{"formula": "W3MoO12", "sg": "I4mm", "case": "-1.5% biaxial strain in the (100) plane", "xc": "DFT (PBEsol)", "length of lattice vector c [Å]": 7.758, "volumetric mass density [g/cm³]": 6.429, "nearest-neighbor distance averaged over all atoms [Å]": 1.820, "smallest first-neighbour distance of molybdenum [Å]": 1.734, "longest Mo–X distance (X = first-shell neighbor) [Å]": 1.899, "lattice strain perpendicular to the (100) planes [%]": 0.234}
{"formula": "YNi4B", "sg": "P6/mmm", "case": "+2.4% biaxial strain in the (10-10) plane", "xc": "DFT (r2SCAN)", "length of lattice vector c [Å]": 7.048, "volumetric mass density [g/cm³]": 7.388, "nearest-neighbor distance averaged over all atoms [Å]": 2.245, "smallest first-neighbour distance of boron [Å]": 2.028, "longest B–X distance (X = first-shell neighbor) [Å]": 2.057, "lattice strain perpendicular to the (10-10) planes [%]": -1.786}
{"formula": "MoFeGa2Ge2", "sg": "P-4m2", "case": "+0.8% strain applied along the [100] axis", "xc": "DFT (LDA)", "length of lattice vector c [Å]": 5.758, "volumetric mass density [g/cm³]": 7.946, "nearest-neighbor distance averaged over all atoms [Å]": 2.489, "smallest first-neighbour distance of iron [Å]": 2.537, "longest Fe–X distance (X = first-shell neighbor) [Å]": 2.815, "average Poisson strain [%]": -0.299}
{"formula": "Nb5N6", "sg": "P6_3/mcm", "case": "+2.4% strain applied along the [11-20] axis", "xc": "DFT (PBEsol)", "length of lattice vector c [Å]": 10.26, "volumetric mass density [g/cm³]": 7.517, "nearest-neighbor distance averaged over all atoms [Å]": 2.135, "smallest first-neighbour distance of niobium [Å]": 2.119, "longest Nb–X distance (X = first-shell neighbor) [Å]": 2.200, "average Poisson strain [%]": -0.582, "expt.": "unstrained Nb5N6 (P63/mcm): a = 5.193, c = 10.38 Å (diffraction)"}